Computed values

- α-rhombohedral boron, -2.4% (0001) biaxial strain: DFT (r2SCAN) energy relative to the unstrained structure 15.82 meV/atom, average in-plane normal stress (+ tensile, − compressive) -15.44 GPa
- Hg3BeS4 (space group I-42m, No. 121): hybrid DFT (HSE06) E_f -0.45 eV atom⁻¹
- NaN3 (sodium azide) (space group P4/mmm, No. 123): DFT (r2SCAN) (remark: doubtful) E_f -0.11 eV atom⁻¹ [measured: NaN3 (R-3m): formation enthalpy 21.7 kJ/mol (298.15 K)]
- La3AlC (space group Pm-3m): TPSS electronic DOS in a window of about ±0.4 eV centered on the Fermi energy 0.799 states/eV per atom
- CuMgSr (space group P4/nmm, No. 129): DFT (PBEsol) electronic DOS in a window of about ±0.2 eV centered on the Fermi energy 0.670 states/eV per atom, Voigt–Reuss–Hill shear modulus 12.55 GPa, Hill Young's modulus EH 33.30 GPa, elastic stiffness constant C11 46.95 GPa, elastic stiffness constant C12 26.56 GPa, elastic stiffness constant C13 26.38 GPa
- In5GaSb6 (space group P3m1): DFT (PBEsol) V/N 33.6 Å³ per atom
- BiScS (space group P4/nmm, No. 129): PET-OMat-S (machine-learned potential) (remark: without LO-TO splitting) ω_max(Γ) 298 cm-1
- CdCa2O3 (space group Immm, No. 71): mBJ CBM effective mass 0.46 m_0
- orthorhombic strontium plumbate (space group Pnma, No. 62): DFT (r2SCAN) V/N 14.8 Å³ per atom [measured: volume 14.54 Å³/atom (diffraction)]
- SnSi5 (space group Imm2), -4.5% uniaxial strain along [001]: DFT-LDA energy relative to the unstrained structure 13.79 meV/atom, σ (uniaxial, tension positive) -4.226 GPa
- Hf4Sr3BaO12 (space group P4/mmm, No. 123): DFT (PBEsol) elastic stiffness constant C33 369.2 GPa, elastic stiffness constant C44 84.95 GPa, isotropic Poisson ratio (VRH) 0.249, polycrystalline longitudinal sound velocity 6.363 km s⁻¹, polycrystalline transverse sound velocity 3.679 km s⁻¹, Debye temperature ΘD from the average sound velocity 506.1 K
- CdZnSi2As4 (space group I-4, No. 82): DFT (PBEsol) lowest ω_opt(Γ) (< 0 if imaginary) 56.52 cm-1
- Al4Ga3P7 (space group R3m, No. 160): DFT-LDA (remark: doubtful: it includes the strain energy of another functional's geometry) E_f -0.54 eV atom⁻¹
- AlAuSe2 (space group R-3m, No. 166): hybrid DFT (HSE06) cell length a 3.759 angstrom, c lattice constant 22.50 angstrom, mass density 6.908 g/cm³, average nearest-neighbour interatomic distance 2.449 angstrom
- RuO2 (ruthenium(IV) oxide) (space group P42/mnm, No. 136), +1.5% (110) biaxial strain: SevenNet-l3i5 (machine-learned potential) lowest ω_opt(Γ) (< 0 if imaginary) 133.5 cm-1
- NiTi3Co4 (space group Im-3m, No. 229): DFT (PBEsol) bulk modulus B0 207 GPa
- Zn4OTe2S (space group P-42m, No. 111): SevenNet-0 (machine-learned potential) polycrystalline transverse sound velocity 1.632 km s⁻¹, Debye temperature ΘD from the average sound velocity 194.9 K
- LaCaS2 (space group P4/mmm, No. 123): DFT (r2SCAN) electronic DOS in a window of about ±0.2 eV centered on the Fermi energy 0.307 states/eV per atom, Fermi velocity averaged over the Fermi surface 7.499 10⁵ m/s, intraband plasma frequency ωp (isotropic average) 4.436 eV, bare in-plane plasma frequency ωp,ab 4.552 eV, c-axis Drude plasma frequency 4.195 eV, direction-averaged ρλ 19.42 10⁻¹⁶ Ω m²
- Ag2ZnGeTe4 (space group I-42m): PET-OMat-S (machine-learned potential) (remark: without LO-TO splitting) ω_max(Γ) 204 cm-1
- ZnCd5SSe5 (space group R3, No. 146), +0.5% (0001) biaxial strain: r²SCAN+rVV10 energy relative to the unstrained structure 0.382 meV/atom, average in-plane normal stress (+ tensile, − compressive) 0.455 GPa
- TiSc2N3 (space group Immm, No. 71): DFT (r2SCAN) V/N 10.6 Å³ per atom
- AgCa2 (space group I4/mmm, No. 139): DFT-LDA V/N 27.9 Å³ per atom
- CuSn2 (space group Fm-3m): DFT (r2SCAN) V/N 22.1 Å³ per atom
- Al7PSb6 (space group I-4m2, No. 119): SOGGA11 computed lowest direct bandgap 0.501 eV